Formula; Space group; System; Method; Remark; Result; observed
10H-ZnS; #186; under biaxial strain of +0.75% in the (11-20) plane; LDA; -; "ΔE vs. the undeformed cell 0.953 meV atom⁻¹; half-trace of the in-plane stress tensor (compression negative) 1.111 GPa"; -
rutile SnO2; -; under biaxial strain of -1% in the (110) plane; PET-OMat-S+D3(BJ) (machine-learned potential); -; volume per atom 12.2 Å³ per atom; unstrained SnO2 (P42/mnm): volume = 11.92 Å³/atom (diffraction)
Bi4Te3O4; #38; -; SevenNet-l3i5 (machine-learned potential); -; formation energy -0.74 eV per atom; -
SnZn2Se4; #82; pressurized to 6 GPa; GGA-PBEsol; -; minimum optical phonon frequency ω_min at the Γ point (imaginary modes negative) 63.83 cm^-1; -
hcp Cd; #194; -2.25% axial strain along [11-20] at fixed cross-section; MACE-MPA-0 (machine-learned potential); without LO-TO splitting; top zone-centre optical mode 88 cm^-1; -
Mg2Y3Sc; P4/mmm; +3% uniaxial strain along [100]; HSE06; -; volume per atom 28.7 Å³ per atom; -
TiAg2Se3; #44; -; GGA-PBEsol; -; "transverse acoustic velocity vT in polycrystalline form 1.228 km/s; elastic-constant Debye temperature TD 142.3 K"; -
Ga3Cu6SrBa2; #12; -; GGA-PBEsol; -; "maximum phonon frequency at Γ (simulation cell) 228.1 cm^-1; alloy formation enthalpy from the R-3m parent compounds BaCu2Ga and SrCu2Ga 2.199 meV atom⁻¹"; -
IrCo3Sc2; #166; -; LDA; -; density of states within about 0.2 eV of the Fermi energy 1.119 states/eV per atom; -
Al3In3NP5; #156; +1.5% uniaxial deformation along [1-100]; CHGNet 0.3.0 (machine-learned potential); without LO-TO splitting; top zone-centre optical mode 337 cm^-1; -
As2S3; Pnma; -; PET-OMat-S+D3(BJ) (machine-learned potential); -; formation energy -0.20 eV per atom; As2S3 (orpiment, P21/c): formation enthalpy = -0.199 eV/atom (298.15 K)
Mo3Rh2Ni; P-6m2; -; HSE06; -; formation energy 0.06 eV per atom; -
SrY2F8; C2/m; -1% uniaxial strain along [001]; HSE06; -; calculated smallest direct gap 9.470 eV; -
Fe2Gd; #216; -; GGA-PBEsol; -; calculated bandgap energy 0.00 eV; -
TaTi3CN3; #123; -; r2SCAN+SOC; -; volume per atom 9.9 Å³ per atom; -
AgSr6N; #12; -; PET-MAD-S 1.6 (machine-learned potential); -; volume per atom 40.1 Å³ per atom; -
OsTaLiSi; #216; -; GGA-PBEsol; -; CBM effective mass 0.33 m0; -
Hf2Te2Se5S3; #1; -; r2SCAN+D3(BJ); -; "harmonic average of the effective mass of holes over crystal directions 0.217 m0; maximum phonon frequency at Γ (simulation cell) 298.8 cm^-1; alloy formation enthalpy from the C2/m parent compounds HfTeSe4 and HfTeS4 -3.384 meV atom⁻¹"; -
HgAg4; #71; -; BEEF-vdW; without LO-TO splitting; top zone-centre optical mode 132 cm^-1; -
W2TaN3; #155; -; GGA-PBEsol; -; "in-plane ρ0 × λ (⊥ c) 7.347 10⁻¹⁶ Ω m²; ρ0λ along c 6.765 10⁻¹⁶ Ω m²; νH 0.277; polycrystalline longitudinal sound velocity 6.446 km/s; transverse acoustic velocity vT in polycrystalline form 3.581 km/s; elastic-constant Debye temperature TD 546.9 K"; -
CdTa2C; #194; -; r²SCAN; -; "D_calc 13.05 g/cc; nearest-neighbor distance averaged over all atoms 2.388 Å; a 3.125 Å; c lattice constant 14.63 Å; mean Ta-site bond distance (CN = 3) 2.168 Å"; -
Fe5Nb; #216; pressurized to 6 GPa; GGA-PBEsol; -; minimum optical phonon frequency ω_min at the Γ point (imaginary modes negative) 163.5 cm^-1; -
PtFe3B2; #42; -; HISS; -; calculated bandgap energy 0.00 eV; -
AlAg; #123; -; r²SCAN; -; volume per atom 16.5 Å³ per atom; AlAg (R-3m): volume = 17.18 Å³/atom (diffraction)
PbSn3Cs4Sb4; #156; under biaxial strain of -0.8% in the (10-10) plane; GW (G0W0@r2SCAN); -; calculated bandgap energy 0.43 eV; -
SnRuMg2; #194; -; HSE12s; -; density of states within about 0.2 eV of the Fermi energy 0.497 states/eV per atom; -
SiTeS; #46; -; rVV10; -; volume per atom 30.3 Å³ per atom; -
InAl3P2As2; Amm2; +1.2% uniaxial strain along [100]; r²SCAN; -; "a 4.056 Å; b-axis lattice constant 8.043 Å; c lattice constant 11.29 Å; D_calc 3.676 g/cc; nearest-neighbor distance averaged over all atoms 2.431 Å; minimum first-shell distance around P 2.398 Å"; -
Pt7Co; #225; -; LDA (VWN); -; largest on-site spin moment 2.046 μ_B; -
Ir3WO8; #148; -; LDA; -; density of states within about 0.4 eV of the Fermi energy 0.329 states/eV per atom; -
Sc2GeTe; P63/mmc; +3.6% uniaxial strain along [11-20]; r²SCAN; -; minimum optical phonon frequency ω_min at the Γ point (imaginary modes negative) 74.40 cm^-1; -
InPbI2Br; Cm; -; r2SCAN+rVV10; -; formation energy -0.93 eV per atom; -